Computed values

According to PBEsol, w-BN (space group P6_3mc, no. 186) has an enthalpy of formation of -1.34 eV atom⁻¹. As measured, it has a formation enthalpy of -263.2 kJ/mol (powder, 298.15 K, fluorine bomb calorimetry).

According to PET-OMat-S (machine-learned potential), intermetallic MnRuPt2Ni4 (space group Pmm2, no. 25) has an enthalpy of formation of -0.08 eV atom⁻¹.

According to PBEsol, O2PbTeTi (space group P4mm, no. 99) has an enthalpy of formation of -1.64 eV atom⁻¹.

According to PET-MAD-S 1.6+D3(BJ) (machine-learned potential), lead zinc tin selenide (PbZnSnSe4) (space group I-4, no. 82) has an enthalpy of formation of -0.48 eV atom⁻¹.

At the PBEsol level, intermetallic Ag3Au2InSn2 (space group Pm, no. 6) shows an enthalpy of formation of -0.09 eV atom⁻¹.

According to PBEsol, barium lead copper oxide (BaPbCu2O4) (space group Amm2, no. 38) (remark: doubtful: it includes the strain energy of another functional's geometry) has an enthalpy of formation of -1.19 eV atom⁻¹.

According to PBE, CaFe4Sb12 (space group Im-3) (remark: doubtful: it includes the strain energy of another functional's geometry) has an enthalpy of formation of -0.04 eV atom⁻¹.

According to WC, ferroelectric NNaO2 (remark: doubtful: it includes the strain energy of another functional's geometry) has an enthalpy of formation of -0.92 eV atom⁻¹. Experiment gives NNaO2 (Imm2) a formation enthalpy of -359 kJ/mol (rhombic, 298 K).

According to PBE, hafnium vanadium nitride (HfV4N5) (space group Immm, no. 71) has an enthalpy of formation of -1.30 eV atom⁻¹.

At the PBEsol level, CdSe3Te4Zn6 (space group R3m, no. 160) shows an enthalpy of formation of -0.47 eV atom⁻¹.

According to LDA, gamma-Nb4N3 (space group I4/mmm) has an enthalpy of formation of -1.39 eV atom⁻¹.

According to vdW-DF-cx, rubidium niobium oxide (Rb3NbO8) (space group I-42m, no. 121) has an enthalpy of formation of -1.68 eV atom⁻¹.